First-principles data

formula & symmetry & system & measured & method & remark & computed direct gap Eg,dir [eV] \\
\hline
B1 LiCl & - & - & band gap = 9.4 eV (NaCl structure) & PBE & - & 6.265 \\
BiGaO₄ & P3₁21 & - & - & PBE0@PBE & - & 3.114 \\
Ta₂CaO₆ & P4₂/mnm & +2.4% biaxial strain in the (100) plane, other dimensions held & - & PBE & - & 2.430 \\
In₂Sb₂S₃Te₂Se & - & 2D sheet & - & HSE06@PBE & - & 1.826 \\
H₂TiTeO₆ & R-3 & - & - & r2SCAN & - & 2.971 \\
CuAu-ordered GaAlAs2 & P-4m2 & - & - & PBEsol+D3(BJ) & - & 1.154 \\
Ta₂O₅ & C2/m & - & Ta2O5 (Amm2): band gap = 4.0 eV (powder, diffuse reflectance) & PBEsol & doubtful: it relaxed to a cell whose proportions differ from the given one's by over 8% & 3.171 \\
MoWS3Te & P3m1 & - & - & revPBE & - & 0.803 \\
WBa₃O₆ & R-3 & -0.8% biaxial strain in the (0001) plane & - & r2SCAN & - & 3.465 \\
SbSI & Pnma & +4.5% shear strain between [010] and [100] & unstrained SbSI (paraelectric, Pnma): smallest direct gap = 1.88 eV (along c, 298 K, E parallel to c, absorption edge) & HSE06@PBE & - & 2.310 \\
NaCl-type MgSe & - & - & MgSe (zinc blende, F-43m): band gap = 4.05 eV (300 K) & PBEsol & - & 2.518 \\
Zn₃CdTe₄ & P3m1 & +2.4% biaxial strain in the (0001) plane, other dimensions held & - & LDA & - & 0.647 \\
GeSi7 & P3m1 & - & - & HSE06 & - & 1.544 \\
Rb₂TeO₃ & C2/m & +2% biaxial strain in the (010) plane, other dimensions held & - & PBEsol & - & 3.655 \\
CuScF₄ & R-3m & - & - & mBJ & - & 0.400 \\
SnSiO₄ & P2₁/c & +2% uniaxial strain along [100] & - & LDA & - & 1.958 \\
VTa₃Se₁₀ & Amm2 & at 1 GPa & - & revPBE & - & 0.246 \\
W₂S₃Te & P3m1 & - & - & HSEsol & - & 1.524 \\
perovskite MgGeO3 & Pnma & +1.5% uniaxial strain along [001] & unstrained MgGeO3 (Pbca): optical gap = 5.68 eV (polycrystal, 295 K, diffuse reflectance) & mBJ & - & 4.558 \\
GeS & Cmcm & on the lattice of SnS & unstrained GeS (Pnma): smallest direct gap = 1.59 eV (single crystal, 295 K, photoreflectance) & HSE06@PBE & - & 1.841 \\
SnHfO₄ & Cmmm & +0.8% biaxial strain in the (100) plane & - & PBE0@PBE & - & 4.558 \\
Al₃GaO₆ & R3 & - & Al3GaO6 (alloy, R-3c): band gap = 7.88 eV (film, XPS energy-loss onset) & r2SCAN & - & 5.857 \\
BaSrZr2O6 & Amm2 & - & - & HSE06@PBE & - & 5.473 \\
ZnMgO₂ & P3m1 & -3% uniaxial strain along [11-20] & ZnMgO2 (alloy, P63mc): band gap = 4.5 eV (film) & PBE0 & - & 4.157 \\